First-principles data

fcc Au, +1.5% uniaxial strain parallel to [111]; r2SCAN+D4 (remark: doubtful: the k-mesh, or the interpolation on it, may be too coarse); volume: 17.4 Å³ per atom [expt.: unstrained Au (Fm-3m): volume 16.96 Å³/atom (diffraction)]
Ge4SnSSe4 [R3m], +0.75% uniaxial strain parallel to [1-100]; r2SCAN meta-GGA; lowest optical phonon at the zone centre (negative if imaginary): 35.13 cm⁻¹
LaPdMnGe2 [I-4m2]; DFT (PBEsol); lowest optical phonon at the zone centre (negative if imaginary): 75.21 cm⁻¹
CuInSn [R-3m]; r2SCAN meta-GGA; resistivity at 300 K: 8.4 μΩ cm
Hg4S2SeTe [I-42m]; HSE06 hybrid DFT; volume: 29.2 Å³ per atom
LuAlSi [Cmcm]; optB86b-vdW; density of states within about 0.2 eV of the Fermi level: 0.278 states/eV per atom
Mg3BN3 [P63/m], at 6 GPa; PET-OMAD-S (machine-learned potential); volume: 9.7 Å³ per atom [expt.: Mg3BN3 (P63/mmc) at ambient pressure: volume 12.46 Å³/atom (diffraction)]
Ti2Os [P-3m1]; HSE06 hybrid DFT; net magnetic moment: 0.45 μB per atom
Al5N2As3 [R3m]; HSE06 hybrid DFT; volume: 17.4 Å³ per atom
Y2Ag5PtP2 [Fmm2]; DFT (PBEsol); density of states within about 0.4 eV of the Fermi level: 0.321 states/eV per atom; shear modulus (Hill average): 36.56 GPa; Young's modulus (Hill average): 98.24 GPa; highest zone-centre vibration of the computed cell: 349.0 cm⁻¹; energy of mixing from YPt3P and YAg3P in the P4mm structure: 16.39 meV/atom; Poisson's ratio (Hill average): 0.344
Cd3Al3Sb3SO2 [Cm]; HSE06 hybrid DFT; volume: 24.0 Å³ per atom
ZnO [P3m1], +1.2% biaxial strain in the (0001) plane; HSE06 hybrid DFT; theoretical smallest direct gap: 2.400 eV; energy relative to the unstrained cell: 2.680 meV/atom; mean in-plane stress, positive in tension: 2.983 GPa [expt.: unstrained ZnO (P63mc): band gap 3.37 eV (powder, 10 K, photoluminescence)]
Ga3Al2N4P [R3m], +1% biaxial strain parallel to (10-10); DFT (PBEsol); lowest optical phonon at the zone centre (negative if imaginary): 64.74 cm⁻¹
TiPd [P4/nmm]; optB88-vdW (remark: doubtful: the average over energy may be far from the value at the Fermi level itself, and can even change the other way); density of states within about 0.2 eV of the Fermi level: 1.075 states/eV per atom
LaFI2 [P63/mmc]; PET-MAD-S 1.6+D3(BJ) (machine-learned potential); formation energy: -2.92 eV per atom
NaAgZnSiTe4 [I-4]; HISS; theoretical smallest direct gap: 2.574 eV
SnPb3Se2Te2 [Fmm2]; HSE06 hybrid DFT; theoretical band gap: 0.39 eV
CuSiS3 [Pmma]; DFT-LDA (remark: doubtful: it includes the strain energy of another functional's geometry); formation energy: -0.43 eV per atom
Cs3Ag2Cl2Br3 [I4/mmm], -2% uniaxial strain parallel to [110]; DFT (PBEsol); volume: 35.1 Å³ per atom
Ti3Zn2Ga [P4/mmm], +1.5% biaxial strain parallel to (001); PET-OMat-S (machine-learned potential); energy relative to the unstrained cell: 1.628 meV/atom; mean in-plane stress, positive in tension: 0.983 GPa
MgGeN2 [I-42d], -1.2% biaxial strain parallel to (110); HSE06 hybrid DFT; theoretical band gap: 4.07 eV [expt.: MgGeN2 (Pna21): band gap 4.28 eV (film, optical transmittance)]
ZrSe2 [P63mc], at the lattice parameters of TiSe2; DFT-LDA (remark: without LO-TO splitting); highest zone-center phonon frequency: 296 cm⁻¹
Mg2ZrO4 [Imma]; rigid-ion Morse (force field); shear modulus (Hill average): 61.00 GPa; Young's modulus (Hill average): 160.5 GPa; Poisson's ratio (Hill average): 0.316; longitudinal speed of sound in a polycrystal: 7.503 km/s; transverse speed of sound in a polycrystal: 3.893 km/s; elastic Debye temperature: 566.4 K
La3YO6 [P3m1]; DFT-LDA; volume: 15.1 Å³ per atom